Calculated properties

formula, space group, system, functional, longitudinal speed of sound in a polycrystal [km/s], transverse speed of sound in a polycrystal [km/s], elastic Debye temperature [K], measured
cubic PtP2, No. 205, using the PtAs2 cell parameters, PET-OMAD-S (machine-learned potential), 4.973, 3.248, 405.0, -
CsCl-type AlCo, -, -, SevenNet-0 (machine-learned potential), 6.910, 3.495, 514.8, "Debye temperature 630 K (calorimetric, adiabatic low-temperature calorimetry)"
cubic ordered Mo3Al0.5In0.5, No. 200, -, SevenNet-l3i5 (machine-learned potential), 6.113, 2.751, 366.1, -
B2 AlNi, -, -, EAM (force field), 6.338, 3.285, 487.0, -
cubic Laves phase Al2Ca, -, -, PET-OMat-S (machine-learned potential), 6.948, 4.418, 520.3, -
Cu3Au-type Au3Li, -, using the NiAu3 cell parameters, RPBE, 3.144, 1.356, 177.7, -
Tl2LiScF6, Fm-3m, at 6 GPa, MACE-MPA-0 (machine-learned potential), 3.800, 1.914, 266.4, -
HgF2, Fm-3m, on the lattice of CdF2, PET-OMAD-S (machine-learned potential), 4.286, 1.330, 191.6, -
cubic NiFe2, No. 225, -, MACE-MPA-0 (machine-learned potential), 4.572, 1.541, 216.1, "NiFe2 (alloy, Fm-3m): Debye temperature 372.7 K (from elastic constants, from ultrasonic elastic constants at 298 K)"
rock-salt GeS, Fm-3m, -, PW91, 5.479, 3.349, 404.7, -
cubic NbBiRb2O6, No. 225, -, PET-OMAD-S (machine-learned potential), 6.221, 3.710, 507.3, -
Li6ZnCl8, Fm-3m, -, MACE-MPA-0 (machine-learned potential), 4.859, 2.738, 342.8, -
L12 Pt3Pb, Pm-3m, -, SevenNet-l3i5 (machine-learned potential), 3.449, 1.438, 186.0, -
NaCl-type SnS, -, -, PW91, 4.412, 2.510, 284.9, "SnS (Pnma): longitudinal speed of sound 3.715 km/s (ultrasonic pulse echo), transverse speed of sound 1701 m/s (ultrasonic pulse echo), Debye temperature 190 K (effective lattice temperature seen by Sn, high-temperature region, 119Sn Mössbauer recoil-free fraction)"
cubic Al2RhFe, No. 225, using the LiRhAl2 cell parameters, PET-OMat-S (machine-learned potential), 5.681, 3.370, 464.3, -
cubic OsSr2GeO6, No. 225, -, MACE-MPA-0 (machine-learned potential), 6.007, 3.277, 472.2, -
rock-salt TaC, Fm-3m, -, SevenNet-l3i5 (machine-learned potential), 6.128, 3.317, 491.9, "Debye temperature 489 K (calorimetric, computed per mole of metal atoms only, low-temperature specific heat)"
Co, Fm-3m, -, EAM (force field), 5.406, 2.615, 391.5, "Debye temperature 410 K (cubic); Co (P63/mmc): longitudinal speed of sound 5.73 km/s (polycrystal), transverse speed of sound 3.1 km/s (293 K)"
cubic Al2Sc, No. 227, using the ErAl2 cell parameters, GGA-PBEsol, 6.816, 4.342, 526.1, -
TiMo, Pm-3m, -, EAM (force field), 6.327, 3.425, 448.1, -
Al4P2AsSb, Pm, -, r2SCAN meta-GGA, 6.379, 3.655, 423.9, -
L12 Ni3Ge, -, -, PET-OMat-S (machine-learned potential), 5.809, 3.107, 459.7, -
cubic LiBr, No. 225, using the LiCl cell parameters, PET-MAD-S 1.6 (machine-learned potential), 5.070, 2.874, 371.7, "unstrained LiBr (NaCl structure, Fm-3m): longitudinal speed of sound 3.622 km/s (polycrystal, derived from elastic constants and density, VRH average), Debye temperature 274 K (0 K, from elastic constants, low-temperature limit); unstrained LiBr (rock salt, Fm-3m): transverse speed of sound 2.059 km/s (300 K, Hill average of single-crystal elastic constants, ultrasonic pulse)"
cubic GaCa3, No. 225, -, SevenNet-l3i5 (machine-learned potential), 3.391, 1.130, 123.1, -